Calculated properties

Within r²SCAN, the (111) surface of Rb3AsTeS3 [Pnma] is found to have a surface energy per unit area of 0.22 J/m^2.

Within r²SCAN, the (112) surface of Zr4V3CrAs4 [Pmmm] is found to have a surface energy per unit area of 1.46 J/m^2.

Within DD-RSH-CAM with spin-orbit coupling, Cs₂Mg₂Be₃F₁₂ [No. 198] is found to have a calculated E_gap of 14.23 eV.

Within r²SCAN+rVV10, ZnMnCrTe₃ [No. 44] is found to have a magnetization M of 0.67 μ_B/atom.

Within r²SCAN, Pt₂WO₅ [No. 6] (remark: the magnetic order is undecided) is found to have a largest atomic magnetic moment of 0.24 Bohr magnetons, a volume magnetization μ0M of 0.01 T, a magnitude of the spin polarization at the Fermi level of 5 % and an E(lowest non-FM order) − E(FM) of -3 meV per magnetic atom.

Fr₄Sr₃CaBi₄ [No. 129] was studied in r²SCAN+rVV10, where its elastic shear modulus equals 7 GPa and its Young's modulus equals 19 GPa.

Within HSE06, with r²SCAN's spin-orbit correction, CsBiSe2 [C2/c] (light: 520, lifetime: 1, gap: HSE06, bands: semilocal) is found to have a calculated cell absorber Eg of 1.92 eV.

hexagonal FeInO3 [P63/mmc] was studied in r²SCAN+U, where its largest atomic magnetic moment equals 3.84 Bohr magnetons, its volume magnetization μ0M equals 0.00 T and its E(lowest non-FM order) − E(FM) equals -189.7 meV per magnetic atom.

MgScGaHfO6 [R3] (no spin) was studied in r²SCAN, where its formation energy from the elements equals -3.17 eV per atom.

Within r²SCAN, the (011) surface of Fe2TiO5 [Cmcm] (remark: may be polar) is found to have a surface energy per unit area of 1.13 J/m^2.

Within r²SCAN, Ca6Ti5VN12 [Pmm2] is found to have a formation energy from the elements of -1.58 eV per atom.

InGa₃N₄ [No. 8] was studied in HSE, where its calculated min. direct gap equals 2.28 eV. Experimentally, In0.25Ga0.75N (alloy, wurtzite, P63mc) has a band gap of 2.71 eV (film, spectroscopic ellipsometry).

orthorhombic Mn2B [Fddd] was studied in r²SCAN, where its volume equals 9.2 Å3/atom. In experiments on Mn2B (I4/mcm), the volume is 9.29 Å³/atom (diffraction).

Ga₂SiO₅ [No. 11] was studied in r²SCAN, where its magnetization M equals 0.00 μ_B/atom.

Ta₂₁Os₈C₁₈ [No. 147] was studied in r²SCAN (remark: the magnetic order is undecided), where its largest atomic magnetic moment equals 0.16 Bohr magnetons, its volume magnetization μ0M equals 0.01 T, its magnitude of the spin polarization at the Fermi level equals 2 % and its E(lowest non-FM order) − E(FM) equals 0.0 meV per magnetic atom.

Within r²SCAN, Al₂N [No. 156] is found to have a volume of 13.0 Å3/atom.

Within r²SCAN, K₃CoH₆ [No. 225] is found to have a magnetization M of 0.00 μ_B/atom.

SrIrO4 [P-1] was studied in r²SCAN, where its largest atomic magnetic moment equals 0.86 Bohr magnetons, its volume magnetization μ0M equals 0.00 T and its E(lowest non-FM order) − E(FM) equals -246.1 meV per magnetic atom.

Within r²SCAN+U, Li₄Cu₃NiO₇F [No. 160] is found to have a magnetization M of 0.00 μ_B/atom.

α-In₂Se₃ [No. 186] was studied in r²SCAN+rVV10, where its elastic shear modulus equals 15 GPa and its Young's modulus equals 39 GPa.

Within r²SCAN, Ta₄Nb₂MnFe₆H₃ [No. 155] is found to have a volume of 12.4 Å3/atom.

MnO [No. 61] was studied in r²SCAN+U, where its elastic shear modulus equals 21 GPa and its Young's modulus equals 58 GPa. In experiments on MnO (cubic, Fm-3m), the Young's modulus is 173 GPa (polycrystal, 293 K, isotropic average from single-crystal data). In experiments on MnO (rock salt, Fm-3m), the shear modulus is 68.9 GPa (303 K, Hill average of single-crystal constants, resonance).

Within r²SCAN, MgNiFeRuO₆ [No. 146] is found to have an energy gain ΔE of the lowest spin order identified, collinear or noncollinear, vs. the candidate's own order of 0.0 meV per magnetic atom, an energy lowering due to spin noncollinearity with the structure frozen of 0.0 meV per magnetic atom, a noncollinear (NCL) energy gain ΔE vs. the lowest collinear (CL) state of 0.0 meV per magnetic atom, an energy gain of noncoplanar order over the lowest coplanar or collinear state of 0.0 meV per magnetic atom, an energy of the FM state above the lowest magnetic order (collinear or noncollinear) of 171 meV per magnetic atom and a magnetization allowing for noncollinear spins of 0.69 T.

Within r²SCAN+rVV10, Na₂Sn₃S₄ [No. 166] is found to have a bulk modulus B of 48 GPa.